Simulation summary

| Formula | Space group | Case | Functional | Remark | Result | measured |
|---|---|---|---|---|---|---|
| monoclinic ScMo2Cr | P2/m, No. 10 | ε_biax = +2% in the (100) plane | DFT (PBEsol) | - | maximum distance from Cr to its first-shell neighbors 2.756 Å; strain component in the direction normal to (100) -2.152 % | - |
| cubic FeN | Fm-3m, No. 225 | - | DFT (PBEsol) | not the ground state; doubtful | largest single-site spin moment (m_max) 2.016 μ_B | - |
| orthorhombic HfTi3O8 | Immm, No. 71 | ε_biax = +0.75% in the (001) plane | AM05 | - | mean atomic volume 11.0 A^3/atom | - |
| cubic BaPbNb2O6 | Fm-3m, No. 225 | - | DFT (PBEsol) | without LO-TO splitting | highest Γ-point phonon frequency 718 cm-1 | - |
| orthorhombic HfTiW2Mo2 | Imm2, No. 44 | - | LAK | doubtful: it includes the strain energy of another functional's geometry | formation energy from the elements -0.02 eV/atom | - |
| cubic ZnCd3S4 | P-43m, No. 215 | - | PET-OMat-S (machine-learned potential) | - | mean atomic volume 24.5 A^3/atom | - |
| rhombohedral Zr2W3N5 | R-3m, No. 166 | - | PET-OMat-S (machine-learned potential) | - | single-crystal elastic constant C11 360.3 GPa; single-crystal elastic constant C12 302.0 GPa; single-crystal elastic constant C13 209.0 GPa; single-crystal elastic constant C33 383.7 GPa; single-crystal elastic constant C44 162.7 GPa | - |
| Lu4AlNbO10 | Cc | - | DFT (PBEsol) | - | calculated energy gap 3.51 eV | - |
| Li3N | P6/mmm | +2% biaxial strain in the (0001) plane | r2SCAN meta-GGA | - | mean atomic volume 11.3 A^3/atom | unstrained Li3N (P6/mmm): volume 11.36 Å³/atom (diffraction) |
| orthorhombic SnSiO4 | Cmmm, No. 65 | ε_biax = +2.4% in the (010) plane | rigid-ion Morse (force field) | without LO-TO splitting | highest Γ-point phonon frequency 901 cm-1 | - |
| orthorhombic GeSi2C2Sn | Imm2, No. 44 | at p = 3 GPa | LAK | - | density of electronic states g(E) within roughly 0.2 eV on either side of the Fermi level 0.227 states/eV per atom | - |
| cubic Zr4Co7Ge6 | Im-3m, No. 229 | - | DFT-LDA | - | density of electronic states g(E) within roughly 0.4 eV on either side of the Fermi level 0.482 states/eV per atom | - |